Compound, Space group, Case, Functional, Result, expt.
paraelectric LiNbO3, -, biaxially strained by -0.5% in the (0001) plane, PBE, lattice constant a 5.196 angstrom; lattice parameter c 13.83 angstrom; mass per unit volume 4.554 g/cm^3; mean nearest-neighbour distance 1.975 angstrom; shortest Li–neighbor distance in the first coordination shell 1.971 angstrom; longest center-to-vertex distance in the Li coordination polyhedron 1.971 angstrom, "unstrained LiNbO3 (R-3c): a = 5.138, c = 13.499 Å (diffraction); unstrained LiNbO3 (trigonal 3m, R3c): density = 4.64 g/cm³ (single crystal)"
Li2TaNbO6, R3, +0.8% uniaxial strain along [1-100], PBEsol, lattice constant a 5.167 angstrom; lattice parameter c 13.77 angstrom; mass per unit volume 6.033 g/cm^3; mean nearest-neighbour distance 1.932 angstrom; shortest Li–neighbor distance in the first coordination shell 2.036 angstrom; longest center-to-vertex distance in the Li coordination polyhedron 2.292 angstrom, -
Ti8C5, R-3m, biaxially strained by -3.6% in the (0001) plane, PBE, lattice constant a 5.914 angstrom; lattice parameter c 15.17 angstrom; mass per unit volume 4.804 g/cm^3; mean nearest-neighbour distance 2.085 angstrom; shortest C–neighbor distance in the first coordination shell 2.076 angstrom; longest center-to-vertex distance in the C coordination polyhedron 2.134 angstrom, "unstrained Ti8C5 (trigonal ordered, R-3m): a = 6.115, c = 14.9 Å"
GaInN2, R-3m, -1.2% biaxial strain in the (0001) plane, PBEsol, lattice constant a 3.100 angstrom; lattice parameter c 15.54 angstrom; mass per unit volume 8.185 g/cm^3; mean nearest-neighbour distance 2.175 angstrom; shortest In–neighbor distance in the first coordination shell 2.286 angstrom; longest center-to-vertex distance in the In coordination polyhedron 2.286 angstrom, -
Pt3TeSe5, P3m1, -, PBE+D3(BJ), lattice constant a 3.823 angstrom; lattice parameter c 14.49 angstrom; mass per unit volume 10.03 g/cm^3; mean nearest-neighbour distance 2.554 angstrom; shortest Pt–neighbor distance in the first coordination shell 2.538 angstrom; longest center-to-vertex distance in the Pt coordination polyhedron 2.627 angstrom, -
CoFe, Imma, biaxially strained by +0.8% in the (001) plane, PBEsol, lattice constant a 2.807 angstrom; b lattice parameter 3.980 angstrom; lattice parameter c 7.891 angstrom; mass per unit volume 8.648 g/cm^3; mean nearest-neighbour distance 2.409 angstrom; shortest Co–neighbor distance in the first coordination shell 2.409 angstrom, "unstrained CoFe (wairauite, Pm-3m): density = 8.23 g/cm³ (calculated from X-ray cell)"
ordered Sn0.5Ge0.5O2, Cmmm, biaxially strained by +2% in the (001) plane, PBEsol, lattice constant a 6.579 angstrom; b lattice parameter 6.693 angstrom; lattice parameter c 3.021 angstrom; mass per unit volume 6.374 g/cm^3; mean nearest-neighbour distance 1.948 angstrom; shortest Sn–neighbor distance in the first coordination shell 2.036 angstrom, -
Mn2Fe2PdNi3, P4mm, "ε_[001] = +0.75%, uniaxial", PBEsol, lattice constant a 2.624 angstrom; lattice parameter c 13.82 angstrom; mass per unit volume 8.795 g/cm^3; mean nearest-neighbour distance 2.501 angstrom; shortest Fe–neighbor distance in the first coordination shell 2.470 angstrom; longest center-to-vertex distance in the Fe coordination polyhedron 2.644 angstrom, -
LiSbO2, P4mm, +1.6% uniaxial strain along [110], rev-vdW-DF2, lattice constant a 3.829 angstrom; mass per unit volume 4.584 g/cm^3; mean nearest-neighbour distance 2.007 angstrom; shortest Sb–neighbor distance in the first coordination shell 2.117 angstrom; longest center-to-vertex distance in the Sb coordination polyhedron 2.117 angstrom; average lateral strain -0.981 %, -
Fe4Co3Pt, Cmmm, "ε_[010] = +2%, uniaxial", PBE, lattice constant a 5.776 angstrom; b lattice parameter 11.84 angstrom; lattice parameter c 2.848 angstrom; mass per unit volume 10.15 g/cm^3; mean nearest-neighbour distance 2.481 angstrom; shortest Co–neighbor distance in the first coordination shell 2.454 angstrom, -
LaBiFe2O6, R32, -, PBEsol, lattice constant a 5.461 angstrom; lattice parameter c 13.01 angstrom; mass per unit volume 8.239 g/cm^3; mean nearest-neighbour distance 2.031 angstrom; shortest Fe–neighbor distance in the first coordination shell 1.932 angstrom; longest center-to-vertex distance in the Fe coordination polyhedron 1.952 angstrom, -
Sn3Ge4Si3, Cm, -1.6% biaxial strain in the (100) plane, PBE, lattice constant a 13.88 angstrom; b lattice parameter 4.138 angstrom; lattice parameter c 10.13 angstrom; mass per unit volume 4.748 g/cm^3; mean nearest-neighbour distance 2.505 angstrom; shortest Sn–neighbor distance in the first coordination shell 2.579 angstrom, -
rutile CrO2, P42/mnm, -, PBE, lattice constant a 4.448 angstrom; lattice parameter c 2.925 angstrom; mass per unit volume 4.822 g/cm^3; mean nearest-neighbour distance 1.909 angstrom, "a = 4.41, c = 2.91 Å (tetragonal), density = 4.8 g/cm³ (powder)"
Hf2ZrCN2, C2, Imm2 ordered phase, PBEsol, lattice constant a 5.571 angstrom; b lattice parameter 9.667 angstrom; lattice parameter c 3.220 angstrom; mass per unit volume 11.45 g/cm^3; mean nearest-neighbour distance 2.253 angstrom, -
L12 TiPt3, -, -, r2SCAN, lattice constant a 3.925 angstrom; mass per unit volume 17.39 g/cm^3; mean nearest-neighbour distance 2.775 angstrom; shortest Ti–neighbor distance in the first coordination shell 2.775 angstrom; longest center-to-vertex distance in the Ti coordination polyhedron 2.775 angstrom, "a = 3.898 Å (L1_2, 298 K)"
ordered Ge1.5Si1.5N4, C2, biaxially strained by +2.4% in the (010) plane, PBE, lattice constant a 9.657 angstrom; b lattice parameter 6.524 angstrom; lattice parameter c 6.779 angstrom; mass per unit volume 4.510 g/cm^3; mean nearest-neighbour distance 1.785 angstrom; shortest Ge–neighbor distance in the first coordination shell 1.857 angstrom, -